When triclinic S₄Se₄Si₃Sn in P1 is calculated with r2SCAN (remark: doubtful: it includes the strain energy of another functional's geometry), the energy of mixing from SiSSe and SnSSe in the P1 structure is -4.733 meV/atom.
When a substitutional Ag impurity at the Pd site (Ag_Pd) in rhombohedral FePdSi₄ in R3̄m (substitution level 1/4) is calculated with MACE-MPA-0 (machine-learned potential), the substitution energy is 2.19 eV.
When a neutral vacant Ca site (Va_Ca) in tetragonal CaMnSi in P4/nmm (pure-element reservoirs, 24-atom supercell) is calculated with PBEsol, the formation energy is 2.62 eV.
We ran PBE on a sheet of SnGeRhVTe6 and found that its formation energy is -0.17 eV per atom.
When the (10-10) surface of 2H-SiC in P63mc (8.0 Å film, hydrogen-capped) is calculated with PBE, the surface energy relative to the bulk and H2 molecules is -0.044 J/m².
When a (112̄0)-oriented trigonal GeSi₂ surface in P3m1 (7.8 Å film with H-terminated surfaces) is calculated with LDA (remark: doubtful: it includes the strain energy of another functional's geometry), the surface energy relative to the bulk and H2 molecules is 0.150 J/m².
When a neutral vacant Se site (Va_Se) (site 2 of 3) in monoclinic ordered MoSe₀.₇₅Te₁.₂₅ in Cm (24-atom host supercell) is calculated with rVV10, the mean outward shift of the defect site's first shell of neighbours is -0.061 Å and the largest shift of a host atom is 0.093 Å.
When thiospinel iron chromium sulfide is calculated with r2SCAN, the lattice constant a is 9.957 Å. Measurements on FeCr2S4 (Fd-3m) find a = 9.998 Å (spinel).
We ran WC on orthorhombic C₃Ge₂Si₃ in Fmm2 and found that its volume is 13.2 Å³ per atom.
We ran SevenNet-l3i5 (machine-learned potential) on orthorhombic Li₂O₇P₂Pd in Imma and found that its formation energy is -1.98 eV per atom.
We ran LDA on a (110)-oriented antifluorite sodium selenide surface in Fm3̄m (4.8 Å thick film) and found that its ionization energy is 4.63 eV.
When trigonal C₂NbSi in P3m1 is calculated with PBEsol, the density of states within about 0.4 eV of the Fermi level is 0.366 states/eV per atom.
When monoclinic WO3 in P21/c is calculated with r2SCAN, the lattice constant a is 7.571 Å, the lattice constant b is 7.349 Å and the lattice constant c is 7.759 Å. Experiment gives it a = 7.297, b = 7.528, c = 7.68 Å (monoclinic, powder, P21/n setting, XRD Rietveld refinement, on the paper's own axes).
We ran HSE03 on a two-dimensional (2D) nanosheet of monoclinic arsenic triselenide in C2/m (4 ML) (remark: doubtful: the step to a band edge, which was taken from another method's bands, may not hold here) and found that its calculated band gap is 0.93 eV. Experimentally, bulk As2Se3 (amorphous) has an optical gap of 1.76 eV (300 K, liquid quenched).
We ran LDA (VWN) on alpha-tantalum and found that its calculated band gap is 0.00 eV. As measured, it has a band gap of 0 eV (a metal, no gap).
When monoclinic AgAl₅ in C2/m is calculated with PW91, the density of states within about 0.2 eV of the Fermi level is 0.347 states/eV per atom.